Simulation summary

compound; space group; case; experiment; functional; remark; result
Ag2 Ge1 Hg1 S2 Se2; C2; vanadium on the germanium site; -; the study of a defect (r2SCAN+rVV10, against HSE06's band edges); -; defect formation energy E_f (EF at midgap, most favorable chemical potentials) 0.76 eV
orthorhombic Y2TiO5; -; -; -; HSE06 hybrid DFT; -; theoretical band-gap energy 5.20 eV
Cr1 Gd1 O3; Pnma; -; band gap = 3.21 eV (powder, UV-Vis diffuse reflectance), optical gap = 3.21 eV (from a Tauc plot for a direct gap, at an unstated temperature, by diffuse reflectance, on a powder); HSE06 hybrid DFT; -; "theoretical Eg^dir 4.48 eV; theoretical E_gap with SO coupling 4.39 eV"
B4 Hf1 Ta2 (017) surface; Immm; -; -; r2SCAN meta-GGA; -; γ_surf 3.55 J/m^2
Pt1 Tl1; P63/mmc; -; -; r2SCAN+rVV10; -; magnetic moment per atom 0.00 μB per atom
Hf3Ni7Si4; C2/m; -; -; r2SCAN meta-GGA; -; "G 98 GPa; elastic modulus (E) 252 GPa"
Ni1 Ti1 Y1; P4/nmm; -; -; revTPSS; -; "ρ_calc 5.68 g/cm³; density of states at the Fermi energy 1.00 per eV per atom"
Ba1 F2 O5 Te1 W1; P21/c; -; -; r2SCAN meta-GGA; -; "ρ_calc 6.17 g/cm³; E_compound − E_competing phases -13 meV atom⁻¹; cohesive energy 5.34 eV per atom"
UTiNb2O10; Fddd; -; -; HSE06 hybrid DFT; -; theoretical band-gap energy 3.99 eV
Mo2 O8 Zr1; P-31c; -; Mo2 O8 Zr1 (phase not stated): density = 3.9 g/cm³; r2SCAN+rVV10; -; "ρ_calc 4.05 g/cm³; E_compound − E_competing phases 29 meV atom⁻¹; cohesive energy 6.24 eV per atom"
CaLaAl; P63/mmc; -; -; r2SCAN meta-GGA; -; "spin polarization of the current (negative for minority spin) 0.00 %; smallest unscreened plasma frequency for any polarisation direction 0.67 eV; largest principal value of the plasma frequency tensor 1.29 eV; ρλ product 161.8 10⁻¹⁶ Ω m²; resistivity times electron mean free path along the axis where the product is smallest 88.2 10⁻¹⁶ Ω m²; ρλ along the worst axis 277.5 10⁻¹⁶ Ω m²"
Na4ZrSe4; P42/nmc; face: (0 0 1); -; r2SCAN+rVV10, with faces that a learned potential relaxed and DFT didn't; -; nanoparticle formation energy ΔEf at a size of 5 nm, using slab models relaxed only with a machine-learned interatomic potential -1.287 eV per atom
Au2 Hg1 Sm2; P4/mbm; face: (0 0 1); -; a learned potential, on slabs that it relaxed and DFT didn't; -; "weighted surface energy ⟨γ⟩ from the Wulff construction (slabs optimised with an ML potential, not with DFT) 1.07 J/m^2; area fraction of the dominant facet family in the Wulff shape (MLIP-relaxed slabs, no DFT relaxation) 30 %; flatness of the equilibrium crystal shape from slabs relaxed with a machine-learning potential rather than DFT 1.03; Wulff shape elongation (MLIP-relaxed slabs, no DFT relaxation) 1; ECS sphericity from MLFF-relaxed slabs without DFT relaxation 0.97; area fraction of {001} facets in the Wulff shape (MLIP-relaxed slabs, no DFT relaxation) 0.60 %"
NbMoBe4; P-3m1; -; -; r2SCAN meta-GGA; -; "ρ_calc 5.68 g/cm³; E_compound − E_competing phases 9 meV atom⁻¹; cohesive energy 4.82 eV per atom; density of states at the Fermi energy 0.35 per eV per atom"
Al1 La4 Li1 O8; Cmmm; -; -; r2SCAN meta-GGA; -; theoretical band-gap energy 2.77 eV
Ca1 S4 Y2; Pnma; -; -; DD-RSH-CAM with spin-orbit coupling; -; theoretical band-gap energy 3.20 eV
Tb6CoBi2; P-62m; (21-30) surface; -; r2SCAN meta-GGA; -; γ_surf 0.93 J/m^2
Ga1 Ge1 Mo6 (210) surface; Pm-3; -; -; r2SCAN meta-GGA; -; γ_surf 2.82 J/m^2
Ba3 Bi2 O9 Ru1; P-3c1; -; -; r2SCAN meta-GGA; -; magnetic moment per atom 0.00 μB per atom
1T-VSe2; -; -; -; r2SCAN+rVV10; the magnetic order is undecided; magnetic moment per atom 0.36 μB per atom
Hf3 N3 Zr1; I-43m; -; -; r2SCAN meta-GGA; the magnetic order is undecided; "maximum local magnetic moment 0.12 Bohr magnetons; saturation magnetic polarisation Js 0.06 T; modulus of the electron spin polarization P(EF) 12 %"
Y4MgGa12; Im-3m; -; -; r2SCAN+rVV10, Reuss's bound at 300 K; -; r2SCAN Reuss-averaged bulk modulus at 300 K 72.7 GPa
Ga1 Nb1 Rh2; I4/mmm; -; -; r2SCAN+rVV10, Reuss's bound at 300 K; -; r2SCAN Reuss-averaged bulk modulus at 300 K 228.4 GPa
Ir2 Ru1; Immm; -; -; r2SCAN meta-GGA; -; "G 247 GPa; elastic modulus (E) 606 GPa"
Al5Sb3Te3; Pmm2; -; -; r2SCAN+rVV10; -; "ρ_calc 4.35 g/cm³; E_compound − E_competing phases 7 meV atom⁻¹; cohesive energy 3.50 eV per atom"
La1 Nb1 Si1; P4/nmm; no spin; -; r2SCAN meta-GGA; -; "ρ_calc 6.19 g/cm³; cohesive energy 5.60 eV per atom; density of states at the Fermi energy 0.661 per eV per atom"
HfNiPb; F-43m; no spin; -; r2SCAN meta-GGA; -; theoretical Eg^dir 1.45 eV
Ag2Al2SeS3; C2; -; -; HSE06 hybrid DFT; -; magnetic moment per atom 0.00 μB per atom
Ag6 F12 Sn1; R-3; -; -; r2SCAN+rVV10; -; average volume per atom 14.8 A^3/atom
Cu4 Ge4 Nd3; Immm; -; -; r2SCAN meta-GGA; -; "ρ_calc 7.86 g/cm³; E_compound − E_competing phases 15 meV atom⁻¹; density of states at the Fermi energy 0.21 per eV per atom"
Ta2 Ti1; I4/mmm; -; -; r2SCAN meta-GGA; -; magnetic moment per atom 0.00 μB per atom
Cd2 Hg1 Se1 Te2; Cmc21; -; -; G₀W₀@r2SCAN (with r2SCAN's spin-orbit coupling added); -; "theoretical G0W0+SOC direct band gap 0.85 eV; theoretical G₀W₀+SOC gap difference Eg(direct) − Eg(fundamental) 0.00 eV"